crystal, space group, case, theory, remark, result, observed
KCo4O8, #87, -, r²SCAN, the magnetic order is undecided, net spin moment 0.00 μB per atom, -
CoPt2Te4, #164, -, r2SCAN+rVV10, the magnetic order is undecided, net spin moment 0.24 μB per atom, -
BaBiCuF7, #7, -, r²SCAN, -, volumetric mass density 6.30 g/cm3; formation energy ΔEcp relative to the most competing phases 10 meV/atom; crystal binding energy relative to isolated atoms 4.31 eV/atom, -
NiCoMnMo4B7N7SeS7Cl6, #147, -, r2SCAN+rVV10, -, V/N 16.2 Å³ per atom, -
G-La2Si2O7, -, -, HSE06, -, net spin moment 0.00 μB per atom, -
LaWO5, P-1, -, r2SCAN+rVV10, -, volumetric mass density 7.31 g/cm3; formation energy ΔEcp relative to the most competing phases 105 meV/atom; crystal binding energy relative to isolated atoms 6.60 eV/atom, -
CdMnGeO4, #62, -, r2SCAN+U+rVV10, -, largest atomic magnetic moment 4.18 Bohr magnetons; spontaneous magnetization 0.00 T; energy of the lowest non-ferromagnetic order relative to the ferromagnetic state -8.8 meV per magnetic atom, -
Cu6NiAl7Te14, #115, "u: 6.5, double counting: fixed, bands: pbesol, kelvin: 600", "PBEsol+DMFT at 600 K with U = 6.5 eV and a fixed double counting, paramagnetic", -, "Eg (DMFT, paramagnetic) 0.3 eV; largest long-time local moment (z component, paramagnetic DMFT) 0.84 Bohr magnetons; max. local √⟨m_z²⟩ (DMFT) 1.02 Bohr magnetons", -
strontium gehlenite (Sr2Al2SiO7), -, (201) slab, r²SCAN, -, specific surface energy 1.06 J/m2, -
Li2CoO2, P-3m1, -, r2SCAN+U, -, shear elastic modulus 64 GPa; modulus of elasticity 164 GPa, -
CdGeAs2, #115, -, r2SCAN+rVV10, -, volumetric mass density 5.55 g/cm3; formation energy ΔEcp relative to the most competing phases 72 meV/atom; crystal binding energy relative to isolated atoms 2.94 eV/atom; density of states at the Fermi energy 0.09 per eV per atom, "CdGeAs2 (chalcopyrite, I-42d): density = 5.6 g/cm³ (pycnometric)"
CaIr3, #194, -, r²SCAN, -, net spin moment 0.00 μB per atom, -
MnPdGe, #189, -, r²SCAN, -, formation energy per atom -0.40 eV/atom, -
ThAlSi2, #187, -, r²SCAN, -, formation energy per atom -0.43 eV/atom, -
BeAl2C2, P-3m1, -, r²SCAN, -, calculated Eg (direct) 3.26 eV, -
Ba2RuO6, #44, -, r²SCAN, -, volumetric mass density 5.94 g/cm3; formation energy ΔEcp relative to the most competing phases 54 meV/atom; crystal binding energy relative to isolated atoms 4.93 eV/atom; density of states at the Fermi energy 0.31 per eV per atom, -
Na7VO6, #33, -, r²SCAN, -, volumetric mass density 2.60 g/cm3; formation energy ΔEcp relative to the most competing phases 50 meV/atom; crystal binding energy relative to isolated atoms 3.96 eV/atom, -
NiPtGeO5, #2, -, r2SCAN+U, -, calculated Eg (direct) 1.57 eV, -
Th2CoC2, #139, "double counting: fixed, bands: r2scan, kelvin: 600", "r2SCAN+DMFT at 600 K with a fixed double counting, paramagnetic", -, "Eg (DMFT, paramagnetic) 0.0 eV; largest long-time local moment (z component, paramagnetic DMFT) 0.60 Bohr magnetons; max. local √⟨m_z²⟩ (DMFT) 1.52 Bohr magnetons", -
AgBiRuO4, #2, -, r2SCAN+rVV10, -, V/N 13.4 Å³ per atom, -
Hf6Ge, #8, -, r²SCAN, -, net spin moment 0.00 μB per atom, -
Zn2AuInO4, R-3m, -, r²SCAN, -, net spin moment 0.00 μB per atom, -
Fe2TiSi(110) surface, #225, NSP calculation, r²SCAN, -, specific surface energy 3.03 J/m2, -
Li2NiN, Cmcm, -, PBEsol, -, volumetric mass density 3.53 g/cm3; formation energy ΔEcp relative to the most competing phases 102 meV/atom; density of states at the Fermi energy 0.57 per eV per atom, -
BeMo2CN2, #160, -, r²SCAN, -, volumetric mass density 7.13 g/cm3; formation energy ΔEcp relative to the most competing phases 37 meV/atom; crystal binding energy relative to isolated atoms 6.01 eV/atom; density of states at the Fermi energy 0.11 per eV per atom, -
PdCu2Sb2, #14, -, r2SCAN+rVV10, -, volumetric mass density 8.98 g/cm3; formation energy ΔEcp relative to the most competing phases 126 meV/atom; crystal binding energy relative to isolated atoms 3.75 eV/atom; density of states at the Fermi energy 0.32 per eV per atom, -
Fe3Co2Rh, P-3m1, -, r2SCAN+rVV10, -, largest atomic magnetic moment 3.20 Bohr magnetons; spontaneous magnetization 2.26 T; absolute value of the spin polarization at EF 46 %; energy of the lowest non-ferromagnetic order relative to the ferromagnetic state 157 meV per magnetic atom, -
ZrO(CO3), #12, -, r2SCAN+rVV10, -, V/N 12.2 Å³ per atom, -
BaPdO2, #63, -, r²SCAN, -, V/N 17.4 Å³ per atom, -
K4CaAl2H12, #166, -, r²SCAN, -, volumetric mass density 1.70 g/cm3; formation energy ΔEcp relative to the most competing phases 37 meV/atom; crystal binding energy relative to isolated atoms 2.48 eV/atom, -
Zr3CoC3, #47, -, PBEsol, -, shear elastic modulus 134 GPa; modulus of elasticity 332 GPa, -
CaSnO3, R-3, -, HSE06, -, calculated electronic band gap 4.80 eV, "band gap = 4.4 eV (powder, optical absorption)"